DFT results

Calculations on hexagonal VIrPd (#194) with PBEsol (remark: without LO-TO splitting) yield a highest phonon wavenumber at q = 0 (without LO–TO splitting) of 274 cm^-1.

Calculations on Hf2ZnCd (P4/mmm) with PBEsol (remark: without LO-TO splitting) yield a highest phonon wavenumber at q = 0 (without LO–TO splitting) of 184 cm^-1.

Calculations on TaAgAl (Imma) with PBEsol (remark: without LO-TO splitting) yield a highest phonon wavenumber at q = 0 (without LO–TO splitting) of 478 cm^-1.

With PBEsol, we obtain for orthorhombic Ca4SSe3 (#47) (remark: without LO-TO splitting) a highest phonon wavenumber at q = 0 (without LO–TO splitting) of 249 cm^-1.

With PBEsol, we obtain for rhombohedral TaS (#166) (remark: without LO-TO splitting) a highest phonon wavenumber at q = 0 (without LO–TO splitting) of 188 cm^-1.

Calculations on cubic IrRhZnSi (#216) with PBEsol (remark: without LO-TO splitting) yield a highest phonon wavenumber at q = 0 (without LO–TO splitting) of 260 cm^-1.

With HSE06, we obtain for hexagonal YTaN2 (#194) (remark: without LO-TO splitting) a highest phonon wavenumber at q = 0 (without LO–TO splitting) of 692 cm^-1.

Calculations on tetragonal XeF2 (#139) (under 4 GPa) with PET-OMAD-S+D3(BJ) (machine-learned potential) (remark: without LO-TO splitting) yield a highest phonon wavenumber at q = 0 (without LO–TO splitting) of 489 cm^-1.

Calculations on ScCu2Ga3 (P6/mmm) with PBEsol (remark: without LO-TO splitting) yield a highest phonon wavenumber at q = 0 (without LO–TO splitting) of 315 cm^-1.

Calculations on cubic Ba2RuZnO6 (#225) (ε_[111] = -1%, uniaxial) with CHGNet 0.3.0 (machine-learned potential) (remark: not the ground state; without LO-TO splitting) yield a highest phonon wavenumber at q = 0 (without LO–TO splitting) of 689 cm^-1.

With PET-OMat-S (machine-learned potential), we obtain for monoclinic NiBi2 (#12) (remark: without LO-TO splitting) a highest phonon wavenumber at q = 0 (without LO–TO splitting) of 200 cm^-1.

Calculations on tetragonal SrAgPdSi2 (#119) with PBEsol (remark: without LO-TO splitting) yield a highest phonon wavenumber at q = 0 (without LO–TO splitting) of 361 cm^-1.

With r2SCAN, we obtain for trigonal In3As2Sb (#156) (remark: without LO-TO splitting) a highest phonon wavenumber at q = 0 (without LO–TO splitting) of 212 cm^-1.

Measurements on unstrained InSe (P63/mmc) find a highest zone-centre phonon of 226.7 cm⁻¹ (single crystal, Raman). With r2SCAN+D3(BJ), we obtain for β-InSe (P63/mmc) (-1% uniaxial strain along [11-20]) (remark: without LO-TO splitting) a highest phonon wavenumber at q = 0 (without LO–TO splitting) of 230 cm^-1.

With PBEsol, we obtain for Mg4RhPd2Au (R-3m) (+2% uniaxial strain along [0001], other dimensions held) (remark: without LO-TO splitting) a highest phonon wavenumber at q = 0 (without LO–TO splitting) of 294 cm^-1.

Calculations on monoclinic Pt2Ge2TeS (#4) (under 20 GPa) with r2SCAN (remark: without LO-TO splitting) yield a highest phonon wavenumber at q = 0 (without LO–TO splitting) of 354 cm^-1.

With PBEsol, we obtain for NbSiBi (P4/nmm) (remark: without LO-TO splitting) a highest phonon wavenumber at q = 0 (without LO–TO splitting) of 364 cm^-1.

Calculations on tetragonal CaIr2SiGe (#107) (-1% (100) biaxial strain) with PET-OMat-S (machine-learned potential) (remark: without LO-TO splitting) yield a highest phonon wavenumber at q = 0 (without LO–TO splitting) of 410 cm^-1.

Calculations on monoclinic PbMg5Se6 (#12) with r2SCAN (remark: without LO-TO splitting) yield a highest phonon wavenumber at q = 0 (without LO–TO splitting) of 291 cm^-1.

With PBEsol, we obtain for PdNiIn (P4/nmm) (on the lattice of PdNiGe) (remark: without LO-TO splitting) a highest phonon wavenumber at q = 0 (without LO–TO splitting) of 301 cm^-1.

With PBEsol, we obtain for tetragonal AuLiCuPSe4 (#82) (ε_[001] = +1%, uniaxial) (remark: without LO-TO splitting) a highest phonon wavenumber at q = 0 (without LO–TO splitting) of 378 cm^-1.

With r2SCAN+rVV10, we obtain for monoclinic AuTlBr4 (#12) (-2.25% (010) biaxial strain) (remark: without LO-TO splitting) a highest phonon wavenumber at q = 0 (without LO–TO splitting) of 243 cm^-1.

Calculations on tetragonal Pd2CuIn (#123) with r2SCAN (remark: without LO-TO splitting) yield a highest phonon wavenumber at q = 0 (without LO–TO splitting) of 205 cm^-1.

Experimentally, GaTe (P63/mmc) has a highest zone-centre phonon of 287.3 cm⁻¹ (film, 9 nm, Raman). With HSE06+D3(BJ), we obtain for hexagonal GaTe (remark: without LO-TO splitting) a highest phonon wavenumber at q = 0 (without LO–TO splitting) of 297 cm^-1.

Calculations on monoclinic Cs2Cd2SSe2 (#12) with HSE06 (remark: without LO-TO splitting) yield a highest phonon wavenumber at q = 0 (without LO–TO splitting) of 328 cm^-1.

Calculations on cubic VMnAl2 (#216) (ε_[110] = -3%, uniaxial) with PBEsol (remark: without LO-TO splitting) yield a highest phonon wavenumber at q = 0 (without LO–TO splitting) of 432 cm^-1.

With HSE06, we obtain for tetragonal MgSc2In (#123) (remark: without LO-TO splitting) a highest phonon wavenumber at q = 0 (without LO–TO splitting) of 270 cm^-1.

Experimentally, KBrF6 (R-3) has a highest zone-centre phonon of 566 cm⁻¹ (powder, Raman spectroscopy at room temperature). Calculations on rhombohedral KBrF6 (#148) with PBEsol (remark: without LO-TO splitting) yield a highest phonon wavenumber at q = 0 (without LO–TO splitting) of 556 cm^-1.

Calculations on rhombohedral CdPSe3 (#148) with r2SCAN+D3(BJ) (remark: without LO-TO splitting) yield a highest phonon wavenumber at q = 0 (without LO–TO splitting) of 463 cm^-1.

Calculations on rhombohedral CdZn4S5 (#160) with PBEsol (remark: without LO-TO splitting) yield a highest phonon wavenumber at q = 0 (without LO–TO splitting) of 343 cm^-1.

Calculations on cubic CaSiF6 (#225) with r2SCAN (remark: without LO-TO splitting) yield a highest phonon wavenumber at q = 0 (without LO–TO splitting) of 717 cm^-1.

With r2SCAN, we obtain for Ba4TeSe3 (R-3m) (remark: without LO-TO splitting) a highest phonon wavenumber at q = 0 (without LO–TO splitting) of 158 cm^-1.